When In2GaAlS6 in R3 is calculated with DFT-PBE, the harmonic mean of the directional hole effective masses is 0.699 mₑ.
We ran DFT (r2SCAN) on MgSnO2 in P4mm and found that its calculated energy gap is 1.72 eV.
We ran DFT-PBEsol on Sc2MgO4 in R3m and found that its atomic volume is 12.1 A^3/atom.
We ran PBE+D3(BJ) on TaMo3S7Te in Cm (-1.5% biaxial strain in the (100) plane, other dimensions held) (remark: doubtful) and found that its density of states N(E) averaged over approximately E_F ± 0.4 eV is 0.275 states/eV per atom.
We ran PET-MAD-S 1.6 (machine-learned potential) on K2TaCl6 in Fm-3m (+1% uniaxial strain along [110]) and found that its E(ε) − E(0) is 0.199 meV per atom and its σ_uniaxial (tensile > 0) is 0.224 GPa.
We ran MACE-MPA-0 (machine-learned potential) on Ag3CuIn8 in C222 and found that its heat of formation is -0.02 eV/atom.
When a freestanding sheet of BiSbTe3 (+3% biaxial strain in its plane) is calculated with PET-OMAD-S (machine-learned potential), the E(ε) − E(0) is 10.22 meV per atom and the mean in-plane 2D stress (positive = tensile) is 1.629 N/m.
We ran rev-vdW-DF2 on TaSe2 in P63/mmc and found that its lowest ω_opt(Γ) (< 0 if imaginary) is 17.26 1/cm.
We ran vdW-DF-C09 on Cd4HgTe5 in Cm and found that its CBM effective mass is 0.04 mₑ.
We ran DFT-PBEsol on β1-Ni3Si (+3.6% biaxial strain in the (111) plane) (remark: without LO-TO splitting) and found that its highest Γ-point phonon frequency is 316 1/cm.
We ran GW (G0W0@PBE) on W2Se3S in Pm and found that its calculated energy gap is 1.41 eV.
We ran DFT (r2SCAN) on SrZrO3 in P4mm and found that its heat of formation is -3.55 eV/atom. Experimentally, SrZrO3 (Pnma) has a formation enthalpy of -1767.3 kJ/mol, or -3.6634 eV/atom (298 K).
When ZrTiGe2Si2 in F222 is calculated with PET-OMat-S (machine-learned potential), the heat of formation is -0.47 eV/atom.
When AgAu2Sn in Pmm2 (+1.2% uniaxial strain along [010]) is calculated with DFT (LDA), the atomic volume is 17.9 A^3/atom.
When cubic ZnS (-1.6% uniaxial strain along [001]) is calculated with PET-OMAD-S (machine-learned potential) (remark: without LO-TO splitting), the highest Γ-point phonon frequency is 281 1/cm. When unstrained ZnS (F-43m) is measured, the highest zone-centre phonon is 276.9 cm⁻¹ (inelastic neutron scattering at room temperature).
When MgCdZn2O4 in Pm is calculated with MACE-MPA-0 (machine-learned potential), the atomic volume is 13.4 A^3/atom.
We ran DFT-PBE on Hf5CrIn2 in I4/mcm and found that its largest on-site spin moment is 0.000 Bohr magnetons.
When Ga2AlN3 in Cm (+3% biaxial strain in the (100) plane) is calculated with MACE-MPA-0 (machine-learned potential), the atomic volume is 11.8 A^3/atom.
When CdLu2S4 thiospinel (on the lattice of MgLu2S4) is calculated with DFT-PBEsol, the mean distance to the closest neighbouring atom is 2.536 angstrom and the average Cd-site bond length (4 nearest neighbors) is 2.495 angstrom.
We ran revPBE on MoZrC2 in P63mc (at 6 GPa) (remark: doubtful) and found that its density of states at the Fermi level is 0.563 states/eV per atom.
When ScTiN2 in Pmmn is calculated with LDA (VWN), the density of states N(E) averaged over approximately E_F ± 0.2 eV is 0.317 states/eV per atom.
We ran PET-OMat-S (machine-learned potential) on stishovite (SiO2) and found that its atomic volume is 8.0 A^3/atom. Measurements on it find a volume of 7.77 Å³/atom (diffraction).
We ran hybrid DFT (HSE06) on γ-Ge3N4 and found that its calculated smallest direct gap is 3.210 eV.
We ran HSEsol on Sc2GaN3 in P4/mmm (on the lattice of Sc2AlN3) and found that its calculated energy gap is 1.11 eV.
When WC-type TaN (-3% biaxial strain in the (0001) plane) is calculated with SCAN, the calculated energy gap is 0.00 eV. Measurements on unstrained TaN (ε, hexagonal, P-62m) find a band gap of 0 eV (a metal, no gap).
When HfZr2VS8 in P-4m2 is calculated with DFT-PBE (remark: doubtful), the density of states N(E) averaged over approximately E_F ± 0.4 eV is 0.288 states/eV per atom and the spin polarisation near the Fermi level is 66.47 %.
When Fe2CoPd2Ni in Amm2 (-1.5% uniaxial strain along [010]) is calculated with PET-OMat-S (machine-learned potential), the E(ε) − E(0) is 0.869 meV per atom and the σ_uniaxial (tensile > 0) is -1.448 GPa.
We ran MACE-MPA-0 (machine-learned potential) on BaSrTi2O6 in Amm2 and found that its heat of formation is -3.26 eV/atom.
We ran TPSS on a sheet of WMoS4 (+0.75% biaxial strain in its plane) and found that its ionisation energy is 5.82 eV.
When Ba2ZrTiO6 in Fm-3m (-0.5% uniaxial strain along [110]) is calculated with rev-vdW-DF2, the CBM effective mass is 0.58 mₑ.
When Cu5NiSn2 in Pmm2 (+1.6% uniaxial strain along [010]) is calculated with DFT (r2SCAN), the calculated energy gap is 0.00 eV.
When SiGeN2O in P21 is calculated with rSCAN (remark: doubtful: it includes the strain energy of another functional's geometry), the heat of formation is -1.30 eV/atom.